We ran r2SCAN0 on a sheet of WMoO6 (space group Pmn21) (3 layers) (remark: doubtful) and found that its E_vac − E_VBM is 9.8 eV. We ran rev-vdW-DF2 on a sheet of GST-124 (space group R3m) (1 layer) (remark: doubtful) and found that its E_vac − E_VBM is 4.7 eV. We ran HSE06@PBE on the Na2Zn2S3 (010) surface (space group P21/c) (3.5 Å film) and found that its E_vac − E_VBM is 5.6 eV. When the Ge3Si (11-20) surface (space group R3m) (7.9 Å film, hydrogen-capped) is calculated with GGA-PBEsol, the E_vac − E_VBM is 4.5 eV. We ran HSEsol on the (11-20) surface of MgSnSSe (space group R3m) (7.8 Å film) and found that its E_vac − E_VBM is 5.1 eV. When the Si3Ge2Sn (11-20) surface (space group P3m1) (8.1 Å film, hydrogen-capped) is calculated with GGA-PBE, the E_vac − E_VBM is 4.6 eV. When the (001) surface of rock-salt TlBr (space group Fm-3m) (13.5 Å film) is calculated with PBE0@PBE, the E_vac − E_VBM is 6.4 eV. We ran revTPSS on the (110) surface of LiSi2N3 (space group Cmc21) (4.6 Å film) and found that its E_vac − E_VBM is 5.2 eV. We ran r²SCAN on the Ga2AlP3 (100) surface (space group I-4m2) (5.8 Å film) and found that its E_vac − E_VBM is 5.8 eV. When the Pb6S5Se (10-10) surface (space group P-3m1) (3.6 Å film) is calculated with GGA-PBEsol, the E_vac − E_VBM is 4.6 eV. When the SnGeS2 (010) surface (space group Cm) (5.8 Å film) is calculated with r²SCAN, the E_vac − E_VBM is 4.2 eV. We ran GGA-PBE on the chalcopyrite magnesium silicon nitride (110) surface (14.7 Å film) and found that its E_vac − E_VBM is 5.3 eV. When a sheet of In2SeS (space group P3m1) (4 layers) is calculated with r2SCAN+D3(BJ) (remark: doubtful), the E_vac − E_VBM is 6.1 eV. When a sheet of ZrSSe (space group C2/m) (1 layer) is calculated with HSE06@PBE, the E_vac − E_VBM is 6.3 eV. When the (110) surface of zinc-blende ZnS (space group F-43m) (15.4 Å film) is calculated with LAK, the E_vac − E_VBM is 6.5 eV. In the lab, it shows an ionisation energy of 7.5 eV ((110) face, photoemission). We ran rev-vdW-DF2 on a sheet of CdH2O2 (space group P-3m1) (3 layers) and found that its E_vac − E_VBM is 4.5 eV. When a sheet of cadmium(II) chloride (space group R-3m) (4 layers) is calculated with r2SCAN+D3(BJ), the E_vac − E_VBM is 8.3 eV. When the zinc-blende gallium(III) phosphide (110) surface (space group F-43m) (9.6 Å film) is calculated with HSE06@PBE, the E_vac − E_VBM is 5.8 eV. In the lab, the (110) surface of GaP (F-43m) shows an ionisation energy of 6.01 eV ((110) face). When the (010) surface of Ge4S2SeTe (space group Cm) (9.9 Å film) is calculated with HSE06@PBE, the E_vac − E_VBM is 5.0 eV. We ran HSE on the half-Heusler HfPtGe (110) surface (space group F-43m) (10.8 Å film) and found that its E_vac − E_VBM is 4.5 eV. We ran HSE on the zinc-blende aluminium phosphide (110) surface (7.7 Å film) and found that its E_vac − E_VBM is 6.3 eV. When a sheet of r-BN (space group R3m) (1 layer) is calculated with r²SCAN, the E_vac − E_VBM is 6.1 eV. We ran HSE06@PBE on a sheet of ZnGeBr6 (space group R3) (3 layers) (remark: doubtful) and found that its E_vac − E_VBM is 7.8 eV. When a sheet of ZrAsBr (space group P3m1) (2 layers) is calculated with HSEsol (remark: doubtful), the E_vac − E_VBM is 4.9 eV. We ran PBE+U on a sheet of vanadium(III) oxide chloride (space group Pmmn) (2 layers) and found that its E_vac − E_VBM is 6.8 eV. We ran RPBE on the KAg2SbTe4 (100) surface (space group I-42m) (11.0 Å film) and found that its E_vac − E_VBM is 4.5 eV. When the (111) surface of Cu2O (space group Pn-3m) (10.0 Å film) is calculated with LDA, the E_vac − E_VBM is 5.3 eV. In the lab, it shows an ionisation energy of 5.78 eV ((111) face, 90 K, 6 eV laser photoemission). We ran GGA-PBEsol on the (110) surface of zinc-blende GaAs (space group F-43m) (22.0 Å film) and found that its E_vac − E_VBM is 4.9 eV. When it is measured, the ionisation energy is 5.49 eV ((110) face, photothreshold). We ran rev-vdW-DF2 on a sheet of ReAg2Cl6 (space group R-3) (1 layer) and found that its E_vac − E_VBM is 6.4 eV. When a sheet of In5GaSe6 (space group Cm) (1 layer) is calculated with rVV10 (remark: doubtful), the E_vac − E_VBM is 6.0 eV. We ran PBE+D3(BJ) on a sheet of rhombohedral bismuth iodide (2 layers) and found that its E_vac − E_VBM is 6.4 eV. Measurements on BiI3 (R-3) find an ionisation energy of 6 eV (film, ultraviolet photoelectron spectroscopy). We ran PBE+D3(BJ) on the SnSiGe2 (11-20) surface (space group R3m) (8.2 Å film, hydrogen-capped) and found that its E_vac − E_VBM is 4.4 eV.